First-principles data

Compound & Space group & Case & Theory & Remark & Result & measured \\
\hline
zinc-blende CdTe & F-43m & - & r2SCAN+D4 & - & average volume per atom 34.8 Å3/atom & volume = 34.01 Å³/atom (diffraction) \\
NaCl-type SrTe & - & - & revTPSS & - & formation energy per atom -1.85 eV atom⁻¹ & - \\
Bi2Ge3O9 & P63/m & - & MS2 & - & unit cell dimension a 6.975 Å; c lattice constant 9.960 Å & a = 7.006, c = 9.786 Å (diffraction) \\
monoclinic CrS & - & - & PBE0 & - & calculated VBM–CBM gap 2.73 eV & - \\
NaSmP2S6 & P21/c & - & rev-vdW-DF2 & - & unit cell dimension a 11.584 Å; b-axis lattice constant 7.309 Å; c lattice constant 11.032 Å; lattice angle β 111.57 degrees & - \\
FeSi-type MnSi & - & - & AM05 & - & total magnetic moment per atom 0.43 μB per atom & saturation moment per atom = 0.2 μB (magnetization measurement) \\
euclase (BeAlSiO4(OH)) & - & - & B3LYP & - & isotropic modulus of rigidity 98.5 GPa; isotropic Young's modulus 244 GPa; isotropic Poisson's ratio 0.236; elastic constant C11 283 GPa; elastic constant C12 81.9 GPa; elastic constant C13 101 GPa & - \\
cubic CsPbCl3 & Pm-3m & - & DFT-PBEsol & - & unit cell dimension a 5.620 Å & a = 5.61 Å (cubic perovskite) \\
C15 LaIr2 & - & - & PBE0 & - & unit cell dimension a 7.672 Å & a = 7.688 Å (C15 Cu2Mg type) \\
KGaSnSe4 & I222 & - & HSE06+D3 & - & calculated minimum direct band gap 2.63 eV & KGaSnSe4 (γ, cubic, Pa-3): band gap = 2.1 eV \\
Lu5In3 & P63/mcm & - & DFT-r2SCAN & - & average volume per atom 27.1 Å3/atom & - \\
Sc3CrO6 & R-3 & - & HSEsol & - & spin magnetic moment of Cr 2.45 μ_B & - \\
monoclinic TlGaSe2 & - & on the HSE06 structure & HSE06 with spin-orbit coupling & - & calculated minimum direct band gap 1.99 eV & - \\
RbBO2 & R-3c & - & DFT-PBE & - & unit cell dimension a 13.290 Å; c lattice constant 8.053 Å & a = 13.157, c = 7.743 Å (293 K) \\
MnP-type PdGe & Pnma & - & DFT-r2SCAN & - & formation energy per atom -0.42 eV atom⁻¹ & - \\
Yb & Fm-3m & - & DFT-r2SCAN & - & atomization energy per atom 2.07 eV atom⁻¹ & Yb (fcc, Fm-3m): cohesive energy = 1.6 eV per atom \\
ottemannite Sn2S3 & - & - & DFT-HSE06 & - & average volume per atom 25.3 Å3/atom & volume = 23.34 Å³/atom (diffraction) \\
B1 RbBr & - & - & DFT-r2SCAN & - & unit cell dimension a 6.940 Å & a = 6.889 Å (fcc, 298 K) \\
Cs2HgSn3S8 & P212121 & on the r2SCAN+rVV10 structure & DD-RSH-CAM with spin-orbit coupling & - & calculated minimum direct band gap 3.36 eV & band gap = 2.72 eV (orthorhombic) \\
zircon-type DyVO4 & - & - & optB86b-vdW & - & bulk modulus B_0 140 GPa & bulk modulus = 140 GPa (from the elastic constants) \\
wurtzite AlN & P63mc & - & r2SCAN+D4 & without LO-TO splitting & highest-frequency Γ mode without LO–TO splitting 747 cm^-1 & AlN (F-43m): highest zone-centre phonon = 646 cm⁻¹ (film, infrared spectroscopic ellipsometry) \\
α-SnSe & Pnma & - & DFT-HSE06 & - & high-frequency dielectric constant ε_∞ 13.4 & electronic permittivity = 18 (single crystal, along b, 295 K, far-infrared reflectance) \\
BaZnF4 & Cmc21 & - & HSEsol & - & calculated VBM–CBM gap 7.04 eV & - \\
Na3WO4Cl & P4/nmm & - & DFT (LDA) & - & unit cell dimension a 7.328 Å; c lattice constant 5.195 Å & a = 7.518, c = 5.36 Å (293 K, diffraction) \\
B4C & Cm & - & MACE-MPA-0 (a learned potential that was trained on PBE), at its own relaxed structure and not DFT's & - & average volume per atom 7.3 Å3/atom & - \\
NaBH4 & P42/nmc & - & B3LYP & - & bulk modulus B_0 18 GPa & bulk modulus = 22.2 GPa (tetragonal) \\
CsCl-type CsI & Pm-3m & - & MS2 & - & formation energy per atom -1.64 eV atom⁻¹ & formation enthalpy = -337 kJ/mol (298 K) \\
NdPO4 & P21/c & - & AM05 & - & unit cell dimension a 6.381 Å; b-axis lattice constant 6.979 Å; c lattice constant 8.121 Å; lattice angle β 125.80 degrees & b = 6.95 Å (diffraction, on the paper's own axes) \\
CoTiO3 & R-3 & - & BEEF-vdW, with its ensemble's spread & - & formation energy per atom -2.12 eV atom⁻¹ & formation enthalpy = -2.503 eV/atom (trigonal, 298 K) \\
kagome-staircase Ni3V2O8 & - & - & rVV10 & - & isotropic modulus of rigidity 62.5 GPa; isotropic Young's modulus 162 GPa; isotropic Poisson's ratio 0.298; elastic constant C11 210 GPa; elastic constant C12 91.8 GPa; elastic constant C13 90.3 GPa & - \\
ZrS3 & P21/m & - & vdW-DF-cx & - & unit cell dimension a 5.106 Å; b-axis lattice constant 3.607 Å; c lattice constant 8.951 Å; lattice angle β 97.32 degrees & a = 5.124, b = 3.624, c = 8.98 Å (diffraction, on the paper's own axes) \\
cubic Sc2O3 & Ia-3 & on the r2SCAN structure & an optimally tuned hybrid & - & calculated VBM–CBM gap 6.45 eV & band gap = 6.0 eV (approximate) \\